Calculations on Ni2AgIn (space group P-6m2, #187) with DFT (PBEsol) yield a DOS within ~0.4 eV of E_F of 0.734 states/eV per atom. With DFT (PBEsol), we obtain for YLu3Ni4Sb4 (space group P-43m, #215) (P = 3 GPa) a lowest optical-branch frequency at the BZ center (negative for an imaginary mode) of 89.11 cm⁻¹. With DFT (PBE), we obtain for Sn2HfRuO6 (space group C2/m) a DOS within ~0.2 eV of E_F of 0.353 states/eV per atom, a spin polarisation of the electronic states near the Fermi level of -82.73 % and a largest local magnetic moment (spin contribution) of 1.303 μ_B. Calculations on SrMn2As2 (space group P-3m1, #164) (+1% (0001) biaxial strain) with DFT-LDA (remark: not the ground state) yield a DOS within ~0.2 eV of E_F of 0.806 states/eV per atom, a spin polarisation of the electronic states near the Fermi level of -0.44 % and a largest local magnetic moment (spin contribution) of 2.202 μ_B. As measured, unstrained SrMn2As2 (trigonal CaAl2Si2-type, P-3m1) has an ordered moment of 3.6 μB (for Mn, neutron diffraction). Calculations on Au3Fe (space group C2/m, #12) with EAM (force field) yield a bulk elastic modulus of 176 GPa. With DFT (PBEsol), we obtain for PtMn (space group P4/mmm) (remark: doubtful: the run may have ended in a false, metastable or unconverged electronic or spin state) a unit cell dimension a of 2.743 Å, a cell parameter along the c axis of 3.710 Å, a density ρ of 14.87 g/cm3 and a nearest-neighbor distance averaged over all atoms of 2.684 Å. Experiment gives PtMn (P4/mmm) a = 2.83, c = 3.665 Å (L1_0, primitive tetragonal cell). With DFT (PBEsol), we obtain for WTiO4 (space group Cmmm, #65) (+1.5% [010]/[100] shear strain) a DOS within ~0.2 eV of E_F of 0.584 states/eV per atom, a strain energy E_s of 0.347 meV/atom and a σ_shear of 0.699 GPa. Calculations on TaCr2MoCN3 (space group P3m1) with SevenNet-l3i5 (machine-learned potential) yield a single-crystal elastic constant C11 of 372.9 GPa, a single-crystal elastic constant C12 of 193.2 GPa, a single-crystal elastic constant C13 of 140.7 GPa, a single-crystal elastic constant C33 of 602.2 GPa and a single-crystal elastic constant C44 of -2.10 GPa. With r2SCAN+D3(BJ), we obtain for BiAlSb2Te6 (space group R3m, #160) (+0.8% (0001) biaxial strain) a unit cell dimension a of 4.258 Å, a cell parameter along the c axis of 61.22 Å, a density ρ of 6.453 g/cm3, a nearest-neighbor distance averaged over all atoms of 2.975 Å, a minimum first-shell distance around Al of 2.784 Å and a longest Al bond length in the first coordination shell of 3.002 Å. With PET-OMAD-S (machine-learned potential), we obtain for HgZnO2 (space group R3m) a mean atomic volume of 14.1 A^3/atom. Calculations on TiAsCl (space group P3m1, #156) with optB88-vdW yield a mean atomic volume of 21.9 A^3/atom. With DFT (PBE), we obtain for NiAs-type nickel bismuthide a density ρ of 11.17 g/cm3, a nearest-neighbor distance averaged over all atoms of 2.687 Å, a unit cell dimension a of 4.183 Å, a cell parameter along the c axis of 5.250 Å and an average distance from the Bi site to its 6 nearest neighbors of 2.749 Å. Experiment gives it a = 4.08, c = 5.36 Å (NiAs type (B8)).